Calculated properties

At the r2SCAN meta-GGA level, a neutral Ga vacancy (site 3 of 3) in Ga3AlS6 in Cm (30-atom cell) shows a calculated largest spacing between adjacent energy levels near the Fermi level of 1.010 eV and a calculated highest occupied to lowest unoccupied eigenvalue gap of 0.170 eV.

At the BLYP level, tantalum replacing tungsten in WMoO6 in P4mm (on 1 of 4 sublattice sites) shows a calculated largest spacing between adjacent energy levels near the Fermi level of 0.416 eV and a calculated highest occupied to lowest unoccupied eigenvalue gap of 0.000 eV.

In experiments on In2Ga3N5 (alloy, P63mc), the band gap is 2.05 eV (film, optical transmission). According to r2SCAN meta-GGA, In2Ga3N5 in R3m has a calculated largest spacing between adjacent energy levels near the Fermi level of 0.525 eV and a calculated highest occupied to lowest unoccupied eigenvalue gap of 0.525 eV.

According to DFT (PBE), antimony replacing germanium (site 1 of 2) in MgZnGe2O6 in R3 (on 1 of 8 sublattice sites) has a calculated largest spacing between adjacent energy levels near the Fermi level of 2.402 eV and a calculated highest occupied to lowest unoccupied eigenvalue gap of 0.000 eV.

According to PBE0, As substituting for S (next to 3 Hf) in HfSnS4 in P-3m1 (1 in 16) has a calculated largest spacing between adjacent energy levels near the Fermi level of 0.869 eV and a calculated highest occupied to lowest unoccupied eigenvalue gap of 0.000 eV.

Experimentally, WO3 (P21/c) has a band gap of 2.8 eV (approximate). According to HSE06 hybrid DFT, monoclinic tungsten(VI) oxide in P21/c has a calculated largest spacing between adjacent energy levels near the Fermi level of 2.807 eV and a calculated highest occupied to lowest unoccupied eigenvalue gap of 2.807 eV.

According to HSE06 hybrid DFT, In substituting for Sn (site 2 of 2) in ZrSn2SSe5 in P3m1 (1 in 8) has a calculated largest spacing between adjacent energy levels near the Fermi level of 0.709 eV, a calculated highest occupied to lowest unoccupied eigenvalue gap of 0.000 eV, a total spin moment ms of the cell of 1 Bohr magnetons and a largest single-site spin moment (m_max) of 0.127 Bohr magnetons.

At the r2SCAN meta-GGA level, Hf3Si3N8 in R3 shows a calculated largest spacing between adjacent energy levels near the Fermi level of 3.174 eV and a calculated highest occupied to lowest unoccupied eigenvalue gap of 3.174 eV.